Computed values

Measurements on BiCrO3 (monoclinic distorted perovskite, C2/c) find an ordered moment of 2.55 μB (powder, for Cr, neutron diffraction). Calculations on BiCrO3 in R-3c, rhombohedral with PBEsol+SOC (remark: not the ground state) yield a max. atomic spin moment m_s of 2.690 μ_B and a largest single-atom μ_orb (magnitude) of 0.044 μ_B.

With GGA-PBEsol, we obtain for Ca2LaRuO6 in P-1, triclinic (remark: not the ground state) a max. atomic spin moment m_s of 1.674 μ_B.

Calculations on CoRh3O8 in R-3m with HSE03 yield a max. atomic spin moment m_s of 0.635 μ_B.

Calculations on YVOSe2 in C2/m, monoclinic (at 10 GPa) with HISS yield a max. atomic spin moment m_s of 1.881 μ_B.

Experiment gives unstrained Ba2LaRuO6 (P-1) an ordered moment of 1.96 μB (powder, for Ru, neutron diffraction). With HSE06, we obtain for Ba2LaRuO6 in R-3, rhombohedral (+2% uniaxial strain along [11-20], other dimensions held) (remark: not the ground state) a max. atomic spin moment m_s of 1.894 μ_B, an energy relative to the unstrained structure of 3.708 meV/atom and a uniaxial tensile stress (negative in compression) of 3.834 GPa.

Calculations on CaInVF6 in P312, trigonal (-2.25% uniaxial strain along [0001], other dimensions held) with WC yield a max. atomic spin moment m_s of 1.809 μ_B.

With r²SCAN, we obtain for VInSbF6 in P3 (+2% biaxial strain in the (0001) plane, other dimensions held) a max. atomic spin moment m_s of 2.366 μ_B.

With AM05+U+SOC, we obtain for CaFeS2O8 in C2/m, monoclinic a max. atomic spin moment m_s of 3.770 μ_B and a largest single-atom μ_orb (magnitude) of 0.127 μ_B.